DFT results

A neutral H interstitial in YInAl2N4 in I-4 (40-atom cell) was studied in DFT (r2SCAN), where its calculated largest energy gap near the Fermi level equals 2.190 eV and its calculated occupied-unoccupied gap equals 0.000 eV. Within hybrid DFT (HSE06), the point defect Se_{Sn}^{×} (site 3 of 3) in monoclinic Sn5CdSe6 in C2/m, #12 (supercell of 36 atoms) is found to have a calculated largest energy gap near the Fermi level of 0.532 eV and a calculated occupied-unoccupied gap of 0.000 eV. The point defect Va_{I}^{×} (site 2 of 2) in monoclinic AuCsI4O12 in C2, #5 (supercell of 36 atoms) was studied in hybrid DFT (HSE06), where its calculated largest energy gap near the Fermi level equals 2.892 eV, its calculated occupied-unoccupied gap equals 2.892 eV, its net spin magnetization integrated over the cell equals 1 Bohr magnetons and its largest on-site spin moment equals 0.326 Bohr magnetons. Measurements on undoped AuCsI4O12 (C2) find a band gap of 2.6 eV. The point defect Ru_{Ta} (site 1 of 2) in triclinic TaBiO4 (sublattice concentration 1/4) was studied in hybrid DFT (HSE06), where its calculated largest energy gap near the Fermi level equals 1.982 eV, its calculated occupied-unoccupied gap equals 1.982 eV and its net spin magnetization integrated over the cell equals 3 Bohr magnetons. As measured, undoped TaBiO4 (P-1) has a band gap of 2.77 eV (powder, UV-visible diffuse reflectance). Within TPSSh, Bi substituting for Se (next to 3 Mo) in WMo3S4Se4 in Pmm2 (1 in 8) is found to have a calculated largest energy gap near the Fermi level of 0.701 eV, a calculated occupied-unoccupied gap of 0.000 eV, a net spin magnetization integrated over the cell of 1 Bohr magnetons and a largest on-site spin moment of 0.168 Bohr magnetons. Within r2SCAN-L, wurtzite CdS is found to have a calculated largest energy gap near the Fermi level of 1.429 eV and a calculated occupied-unoccupied gap of 1.429 eV. In experiments on it, the band gap is 2.41 eV (wurtzite, 300 K). A neutral Zn-on-Hf antisite in ZnHfN2 in I-42d (32-atom cell) was studied in DFT (PBEsol), where its calculated largest energy gap near the Fermi level equals 2.143 eV and its calculated occupied-unoccupied gap equals 0.000 eV. ilmenite-type LiNbO3 in R-3 was studied in DD-r2SCANH, where its calculated largest energy gap near the Fermi level equals 6.655 eV and its calculated occupied-unoccupied gap equals 6.655 eV. Experimentally, LiNbO3 (R3c) has an optical gap of 3.85 eV (single crystal, congruent composition, absorption edge at 322 nm). The point defect Ge_{Si}^{×} (site 1 of 3) in monoclinic GeSi5 in P2/c, #13 (supercell of 48 atoms) was studied in hybrid DFT (HSE06), where its calculated largest energy gap near the Fermi level equals 1.067 eV and its calculated occupied-unoccupied gap equals 1.067 eV. The point defect C_{N} (site 1 of 4) in tetragonal GaSc6N7 in I4/mmm, #139 (2.86% C substitution) was studied in hybrid DFT (HSE06) (remark: doubtful: the cells may differ in a second way, such as a distortion that only some of them made, so their differences needn't come from the stated change), where its calculated largest energy gap near the Fermi level equals 0.782 eV. Within hybrid DFT (HSE06), the point defect As_{P}^{×} (site 4 of 4) in monoclinic Al7InP4As4 in Pm, #6 (supercell of 32 atoms) is found to have a calculated largest energy gap near the Fermi level of 2.301 eV and a calculated occupied-unoccupied gap of 2.301 eV. The point defect Si_{Al} (site 2 of 2) in orthorhombic ordered In0.25Al0.75As in Pmm2, #25 (sublattice concentration 1/12) was studied in hybrid DFT (HSE06), where its calculated largest energy gap near the Fermi level equals 1.653 eV and its calculated occupied-unoccupied gap equals 0.000 eV. Within HSE12, the point defect O_{S} in tetragonal PdS (sublattice concentration 1/16) is found to have a calculated largest energy gap near the Fermi level of 1.227 eV and a calculated occupied-unoccupied gap of 1.227 eV. As measured, undoped PdS (P42/m) has a band gap of 1.6 eV. Within RS-DDH, hexagonal ordered ZnS0.75Se0.25 in P6_3mc, #186 is found to have a calculated largest energy gap near the Fermi level of 2.916 eV and a calculated occupied-unoccupied gap of 2.916 eV. The point defect Tl_{In} in wolframite TaInO4 in P2/c, #13 (12.5% Tl substitution) was studied in GW (G0W0@PBEsol), where its calculated largest energy gap near the Fermi level equals 4.623 eV and its calculated occupied-unoccupied gap equals 4.623 eV. Within hybrid DFT (HSE06), β-KP2BiSe6 is found to have a calculated largest energy gap near the Fermi level of 2.652 eV and a calculated occupied-unoccupied gap of 2.652 eV. Within TPSSh, the point defect Pb_{i}^{×} in triclinic Pb3SSe2 in P-1, #2 (supercell of 24 atoms) is found to have a calculated largest energy gap near the Fermi level of 0.343 eV and a calculated occupied-unoccupied gap of 0.343 eV. The point defect Au_{Cd} (site 1 of 2) in monoclinic Zn5Cd2S7 in Cm, #8 (sublattice concentration 1/4) was studied in hybrid DFT (HSE06), where its calculated largest energy gap near the Fermi level equals 2.100 eV and its calculated occupied-unoccupied gap equals 0.000 eV. Within vdW-DF2, rhombohedral Zn4BeTe5 in R3m, #160 is found to have a calculated largest energy gap near the Fermi level of 1.292 eV and a calculated occupied-unoccupied gap of 1.292 eV. Within TM, trigonal Mg2SiO4 in P-3m1, #164 is found to have a calculated largest energy gap near the Fermi level of 4.834 eV and a calculated occupied-unoccupied gap of 4.834 eV. In experiments on Mg2SiO4 (forsterite, Pnma), the band gap is 8.8 eV. The point defect Cd_{Mg}^{×} in orthorhombic SnCd2MgO4 in Amm2, #38 (supercell of 32 atoms) was studied in DSH (remark: doubtful: a label or description may not fit the structure that was computed), where its calculated largest energy gap near the Fermi level equals 1.542 eV. Within vdW-DF3-opt1, the point defect Ca_{Sn} in tetragonal SnS2 in I4_1/amd, #141 (sublattice concentration 1/8) is found to have a calculated largest energy gap near the Fermi level of 0.728 eV and a calculated occupied-unoccupied gap of 0.000 eV. Experimentally, undoped SnS2 (P-3m1) has a band gap of 2.2 eV (298 K, direct). Within hybrid DFT (HSE06), the point defect Cl_{F} in tetragonal Ag2SrBaTe2F2 in P4mm, #99 (sublattice concentration 1/8) is found to have a calculated largest energy gap near the Fermi level of 2.253 eV and a calculated occupied-unoccupied gap of 2.253 eV. The point defect F_{i}^{×} in monoclinic Ga2In3As4Sb in Cm, #8 (supercell of 30 atoms) was studied in hybrid DFT (HSE06), where its calculated largest energy gap near the Fermi level equals 0.228 eV and its calculated occupied-unoccupied gap equals 0.000 eV.